First-principles data

Within rVV10, tetragonal BaMn₂Ge₂ [I4/mmm, tetragonal] (alternating spin-up and spin-down (100) planes) is found to have a density of states within about 0.4 eV of the Fermi level of 0.691 states/eV per atom and a largest spin moment on one atom of 2.795 μB. Experiment gives BaMn2Ge2 (I4/mmm) an ordered moment of 3.66 μB (for Mn, 2 K, neutron powder diffraction).

Within r2SCAN meta-GGA, delta-dinickel silicide (-2.25% (100) biaxial strain, out-of-plane dimension fixed) is found to have a density of states within about 0.4 eV of the Fermi level of 0.363 states/eV per atom, an energy relative to the unstrained cell of 19.23 meV/atom and a mean in-plane stress, positive in tension of -13.82 GPa.